crystal & space group & case & functional & remark & result & experiment \\
\hline
monoclinic InSb3Se3Te3 & Cm & - & optB88-vdW & - & theoretical minimum direct energy gap 0.602 eV & - \\
monoclinic Y3Sc2GaN6 & Cm & - & r²SCAN & - & crystal density 5.484 g cm⁻³; nearest-neighbor distance averaged over all atoms 2.235 angstrom; a 14.73 angstrom; unit cell dimension b 3.284 angstrom; c-axis lattice parameter 6.537 angstrom; cell angle beta (conventional cell) 102.3 ° & - \\
NbZrO4 & P-4m2 & - & optB86b-vdW & - & N(E) within ~0.2 eV of E_F 0.652 states/eV per atom & - \\
WMoS4 & R3m & +1.5% uniaxial strain along [1-100], other dimensions held & GFN1-xTB (tight binding) & doubtful: it relaxed to a cell whose proportions differ from the given one's by over 8% & theoretical band gap E_g 0.80 eV & Mo0.5W0.5S2 (R3m): band gap 2.2 eV (nanostructure, 1 layer, 295 K, scanning tunnelling spectroscopy) \\
B2AsSb & P3m1 & - & PET-OMat-S+D3(BJ) (machine-learned potential) & - & bulk elastic modulus 116 GPa & - \\
Ta2O5 & Cmmm & - & PBE & doubtful: it includes the strain energy of another functional's geometry & formation energy -2.84 eV per atom & Ta2O5 (phase not stated): formation enthalpy -489 kcal/mol (298 K) \\
InAlBN3 & P3m1 & on the lattice of GaAlBN3 & rev-vdW-DF2 & - & theoretical minimum direct energy gap 0.569 eV & - \\
CsCl-type ZrRu & - & - & SCAN & - & volume 17.2 Å3/atom & volume 17.21 Å³/atom (diffraction) \\